Compound, Space group, Case, experiment, Method, Remark, Result
SrNiSi2O6, C2/c, -, -, PBE, doubtful, directionally averaged hole effective mass (harmonic mean) 8.361 m_e
NbSi4C4Sn, Imm2, -, -, MACE-MPA-0 (machine-learned potential), -, ΔE_f 0.16 eV per atom
LaGaB2O6, R3, -, -, MACE-MPA-0+D3(BJ) (machine-learned potential), without LO-TO splitting, highest Γ-point phonon frequency 1225 cm^-1
simple cubic Ge, -, -, "Ge (Fd-3m): shear modulus = 55.3 GPa; Ge (cubic, Fd-3m): Young's modulus = 130.3 GPa (298 K)", vdW-DF-cx, -, density of states within about 0.2 eV of the Fermi energy 0.476 states/eV per atom; average Fermi velocity 14.03 10⁵ m/s; G_VRH 22.79 GPa; modulus of elasticity (Hill average) 61.33 GPa; elastic stiffness constant C11 144.1 GPa; elastic stiffness constant C12 27.10 GPa
NaYIr5Ag5, Cmm2, at 3 GPa, -, r2SCAN+SOC, -, density of states within about 0.4 eV of the Fermi energy 0.578 states/eV per atom
monoclinic ZrO2, P21/c, -, -, r²SCAN, -, minimum Zr–neighbor distance d_min 2.056 Å
Ge2ScSbTe5, R3m, -, -, LDA, -, theoretical band-gap energy 0.00 eV
ordered Mg0.4Cd0.2Zn0.4O, R3m, -1.5% uniaxial strain along [0001], -, r²SCAN, -, atomic volume 12.6 Å³ per atom
GaSe, -, "sheet, +1.5% biaxial strain in its plane", -, PBEsol+D3, -, theoretical lowest direct band-gap energy E_dir 1.937 eV
IrCuAl, P3m1, -, -, PBEsol, -, Fermi-level density of states 0.400 states/eV per atom; average Fermi velocity 5.646 10⁵ m/s
orthorhombic BaTiO3, -, "-3% biaxial strain in the (001) plane, other dimensions held", -, optB88-vdW, -, E_strain 30.52 meV per atom; mean in-plane stress (negative in compression) -12.97 GPa
CoCuAl2, P4/mmm, -1.5% uniaxial strain along [100], -, AM05, -, magnetic moment 0.00 Bohr magnetons per atom
Ni4AgCuSn2, R-3m, -0.75% biaxial strain in the (10-10) plane, -, PBE, -, out-of-plane strain normal to (10-10) 1.052 %
CuTi, Cmcm, on the lattice of CuZr, -, PBEsol, -, density of states within about 0.2 eV of the Fermi energy 1.634 states/eV per atom
Ba2ZrSnO6, P4/mmm, +1.2% biaxial strain in the (110) plane, -, LAK, -, average electron effective mass 0.40 m_e
B3N2P, Cm, -, -, mBJ, -, directionally averaged hole effective mass (harmonic mean) 0.553 m_e
CoRh2NiAl4, I4mm, -, -, SevenNet-l3i5 (machine-learned potential), -, bulk modulus B 177 GPa
BVO4, I-4, at 2 GPa, -, r²SCAN, -, atomic volume 12.7 Å³ per atom
Sc3InBN5, R3m, -, -, PBE, -, ΔE_f -0.69 eV per atom
WSe2, -, "nanosheet, +4% biaxial strain in its plane", -, SevenNet-l3i5 (machine-learned potential), -, wavenumber of the lowest-lying optical phonon at the Brillouin zone centre (negative if imaginary) 123.5 cm^-1
Fe2Co3Au3, P-4m2, -, -, PBEsol, -, density of states within about 0.2 eV of the Fermi energy 0.843 states/eV per atom; near-E_F spin polarization -64.03 %; maximum site-projected spin moment 2.982 μB
Pd3Nb2Se8, Pbam, -, -, HSE06@PBE, -, theoretical band-gap energy 1.05 eV
Ag3In3Sn2, Pmm2, at 2 GPa, -, r²SCAN, -, density of states within about 0.2 eV of the Fermi energy 0.339 states/eV per atom
Ni3In2Bi2, C2/m, +3% biaxial strain in the (100) plane, -, r²SCAN, -, atomic volume 20.1 Å³ per atom
Ca2LaCP, P4mm, at 6 GPa, -, r²SCAN, -, volume strain ε_V -14.20 %
ordered Sc0.75In0.25N, Fmmm, -, -, PBE, -, a-axis length 6.437 Å; unit-cell parameter b 9.176 Å; c-axis length 12.92 Å; volumetric mass density 5.321 g cm⁻³; ⟨d_NN⟩ 2.252 Å
InGaO3, R3c, +3% biaxial strain in the (0001) plane, -, GLLB-SC, -, average electron effective mass 0.22 m_e
ordered Si0.5Ge0.5O2, I41md, -1% uniaxial strain along [001], -, r²SCAN, -, E_strain 1.520 meV per atom; applied uniaxial stress (σ > 0 for tension) -5.741 GPa
HfZr6CN6, Cm, +1.5% biaxial strain in the (100) plane, -, PET-MAD-S 1.6 (machine-learned potential), -, E_strain 7.991 meV per atom; mean in-plane stress (negative in compression) 6.822 GPa
CoNi3Ge4, R3, -, -, r²SCAN, -, Fermi-level density of states 0.512 states/eV per atom
Ga2CS, R3m, +1% uniaxial strain along [0001], -, PBE, -, theoretical lowest direct band-gap energy E_dir 1.126 eV
Nb2C, P-3m1, -0.5% biaxial strain in the (0001) plane, -, PBE, -, atomic volume 14.2 Å³ per atom